Calculated properties

B₄N₂PAs (space group R3m), ε_[11-20] = +0.8%, uniaxial; DFT (PBEsol) (remark: without LO-TO splitting); highest phonon wavenumber at q = 0 (without LO–TO splitting): 1064 1/cm
LiTlCl2 (space group Cmcm); SevenNet-l3i5 (machine-learned potential) (remark: without LO-TO splitting); highest phonon wavenumber at q = 0 (without LO–TO splitting): 373 1/cm
Al₄TiGeO₁₀ (space group Amm2), using the Al₄HfTiO₁₀ cell parameters; MACE-MPA-0 (machine-learned potential) (remark: without LO-TO splitting); highest phonon wavenumber at q = 0 (without LO–TO splitting): 818 1/cm
ordered In₁.₅Ga₀.₅BP₃ (space group P3m1), using the In₃GaB₂As₆ cell parameters; PET-OMat-S+D3(BJ) (machine-learned potential) (remark: without LO-TO splitting); highest phonon wavenumber at q = 0 (without LO–TO splitting): 683 1/cm
Ga₃YN₄ (space group R3m); r2SCAN meta-GGA (remark: without LO-TO splitting); highest phonon wavenumber at q = 0 (without LO–TO splitting): 739 1/cm
Au₂PdCuIn₂ (space group P-4m2); DFT (PBEsol) (remark: without LO-TO splitting); highest phonon wavenumber at q = 0 (without LO–TO splitting): 176 1/cm
GaSBr (space group C2/m), on the lattice of AlSBr; HSE06+D3 (remark: without LO-TO splitting); highest phonon wavenumber at q = 0 (without LO–TO splitting): 369 1/cm
Cs₂MgH₄ (space group I4/mmm), +2.4% (100) biaxial strain, out-of-plane dimension fixed; DFT (PBEsol) (remark: without LO-TO splitting); highest phonon wavenumber at q = 0 (without LO–TO splitting): 999 1/cm
BiSb₃O₈ (space group C2), biaxial ε∥ = +1%, (001) plane; r2SCAN meta-GGA (remark: without LO-TO splitting); highest phonon wavenumber at q = 0 (without LO–TO splitting): 780 1/cm
ordered CdPbP₁.₅Sb₀.₅ (space group C2), using the Cd₂Sn₂P₃Sb cell parameters; r2SCAN meta-GGA (remark: without LO-TO splitting); highest phonon wavenumber at q = 0 (without LO–TO splitting): 315 1/cm
Sr₂Ca₂P₂S (space group I4/mmm); PET-OMat-S (machine-learned potential) (remark: without LO-TO splitting); highest phonon wavenumber at q = 0 (without LO–TO splitting): 448 1/cm
Ca₂Ga₂S₅ (space group P-3m1); r²SCAN+D3(BJ) (remark: without LO-TO splitting); highest phonon wavenumber at q = 0 (without LO–TO splitting): 478 1/cm
LaIr₃Cu₂ (space group P6/mmm); DFT (PBEsol) (remark: without LO-TO splitting); highest phonon wavenumber at q = 0 (without LO–TO splitting): 293 1/cm
GaNbO4 (space group F-43m); r2SCAN meta-GGA (remark: without LO-TO splitting); highest phonon wavenumber at q = 0 (without LO–TO splitting): 1031 1/cm
Rb₂TaSI₅ (space group I4mm), using the Rb₂TaSBr₅ cell parameters; PET-OMAD-S (machine-learned potential) (remark: without LO-TO splitting); highest phonon wavenumber at q = 0 (without LO–TO splitting): 472 1/cm
In5GaAs3Bi3 (space group P3m1); DFT (PBEsol) (remark: without LO-TO splitting); highest phonon wavenumber at q = 0 (without LO–TO splitting): 230 1/cm
Cs2NaCdF6 (space group Fm-3m), at 4 GPa; DFT (PBEsol) (remark: without LO-TO splitting); highest phonon wavenumber at q = 0 (without LO–TO splitting): 435 1/cm
Zr₄CN (space group Cmmm), biaxial ε∥ = -1%, (010) plane; PET-OMAD-S (machine-learned potential) (remark: without LO-TO splitting); highest phonon wavenumber at q = 0 (without LO–TO splitting): 617 1/cm
niobium monoselenide (space group P-6m2), using the NbS cell parameters; HSE06 hybrid DFT (remark: without LO-TO splitting); highest phonon wavenumber at q = 0 (without LO–TO splitting): 361 1/cm
CaSb2ZrO6 (space group R3); MACE-MPA-0 (machine-learned potential) (remark: without LO-TO splitting); highest phonon wavenumber at q = 0 (without LO–TO splitting): 656 1/cm
AgCu₂Sn₂ (space group P-6m2); r2SCAN meta-GGA (remark: without LO-TO splitting); highest phonon wavenumber at q = 0 (without LO–TO splitting): 203 1/cm
Ca₂SrO₃ (space group P-3m1); rigid-ion Morse (force field) (remark: without LO-TO splitting); highest phonon wavenumber at q = 0 (without LO–TO splitting): 542 1/cm
magnesium silicide (space group Fm-3m), biaxial ε∥ = +3%, (110) plane; PET-OMAD-S (machine-learned potential) (remark: without LO-TO splitting); highest phonon wavenumber at q = 0 (without LO–TO splitting): 275 1/cm; vs measured: unstrained Mg2Si (Fm-3m): highest zone-centre phonon = 266.9 cm⁻¹ (300 K, infrared-active TO mode)
Pb2GeSSe5 (space group P3m1); r²SCAN+rVV10 (remark: without LO-TO splitting); highest phonon wavenumber at q = 0 (without LO–TO splitting): 230 1/cm